bond-order (force field) run on zinc blende cadmium selenide [F-43m, #216], +1% biaxial strain in the (001) plane (remark: without LO-TO splitting) finished: highest zone-center phonon frequency = 225 cm⁻¹ [lab value: unstrained CdSe (zincblende, F-43m): zone-centre TO phonon = 169 cm⁻¹ (300 K)]
SevenNet-l3i5 (machine-learned potential) run on Heusler Co2FeGe [Fm-3m] finished: volume = 11.8 Å³ per atom
DFT-PBEsol run on zinc blende indium(III) arsenide finished: lattice constant a = 6.092 Å, density = 5.575 g/cm³, mean distance to the nearest neighbour = 2.638 Å, shortest distance from As to its first shell of neighbours = 2.638 Å, longest distance from As to its first shell of neighbours = 2.638 Å [lab value: a = 6.059 Å (cubic, 300 K), density = 5.667 g/cm³ (zincblende)]
PET-OMAD-S (machine-learned potential) run on C1 Ge1 Sn2 [P3m1, #156] finished: elastic constant C44 = 32.47 GPa
HSE03 run on GaSBr [Pmmn], on the lattice of CrSBr finished: calculated smallest direct gap = 1.790 eV
DFT-r2SCAN run on O5 Ti1 W1 [Amm2, #38] finished: formation energy = -2.64 eV per atom
WC run on marcasite-type ruthenium diarsenide finished: volume = 17.0 Å³ per atom [lab value: volume = 16.61 Å³/atom (diffraction)]
PBE+D3(BJ) run on Mo1 S1 Te1 [P6_3mc, #186] finished: lattice constant a = 3.319 Å, lattice constant c = 12.77 Å, density = 6.973 g/cm³, mean distance to the nearest neighbour = 2.516 Å
DFT-r2SCAN run on N6 Nb3 Ta2 Ti1 [P3m1, #156], -0.8% biaxial strain in the (0001) plane finished: lattice constant a = 2.918 Å, lattice constant c = 17.14 Å, density = 10.15 g/cm³, mean distance to the nearest neighbour = 2.202 Å, shortest distance from Ta to its first shell of neighbours = 2.192 Å, longest distance from Ta to its first shell of neighbours = 2.222 Å
DFT-PBEsol run on Cs2 F6 Th1 [P-62m, #189] finished: bulk modulus = 44 GPa
PET-OMAD-S (machine-learned potential) run on Bi1 Ge2 In3 Te8 [Pm, #6] (remark: doubtful: it relaxed to a cell whose proportions differ from the given one's by over 8%) finished: formation energy = -0.08 eV per atom
DFT-PBE run on Ga1 In1 N4 Y2 [P-42m, #111] finished: lowest optical phonon at the zone centre (negative if imaginary) = 122.4 cm⁻¹
r2SCAN+rVV10 run on S1 Se1 Sn2 [Amm2, #38] finished: calculated smallest direct gap = 0.775 eV
HSE06@PBE run on In2 S1 Se1, 2D slab, +4.8% uniaxial strain along a shortest lattice vector (remark: doubtful) finished: electron affinity = 4.61 eV
DFT-HSE06 run on manganese niobate (MnNb2O6) [P4_2/mnm, #136], on the lattice of MgNb2O6 finished: net magnetic moment = 0.56 μB per atom
DFT-HSE06 run on scandium trifluoride (ScF3) [R-3c, #167] finished: calculated band gap = 8.84 eV
r2SCAN+D3(BJ) run on W3MoS4Te4 [Pm], +2% uniaxial strain along [010] finished: calculated band gap = 0.00 eV
DFT-PBEsol run on Ge1 Sb2 Se2 Te2, 2D slab, -1.5% biaxial strain in its plane finished: mean electron effective mass = 0.32 electron masses
SevenNet-l3i5 (machine-learned potential) run on scandium tantalate (ScTaO4) [Cmc2_1, #36], +3% biaxial strain in the (001) plane finished: volume = 13.7 Å³ per atom
DFT-PBEsol run on Mo1 W1 [Cmmm, #65], +1.6% biaxial strain in the (100) plane (remark: without LO-TO splitting) finished: highest zone-center phonon frequency = 233 cm⁻¹
DFT-PBE run on Au1 Li1 S2 [P-1, #2], P-1 order with 46% unlike pairs finished: volume = 22.5 Å³ per atom
GFN1-xTB (tight binding) run on Al1 Ga1 P2 [P3m1, #156] (remark: without LO-TO splitting) finished: highest zone-center phonon frequency = 370 cm⁻¹
DFT-PBEsol run on Ga4 P1 Sb3 [Pmm2, #25] finished: elastic Debye temperature = 281.5 K
MS2 run on zirconium nitride bromide (ZrNBr), 2D slab finished: ionization potential = 6.66 eV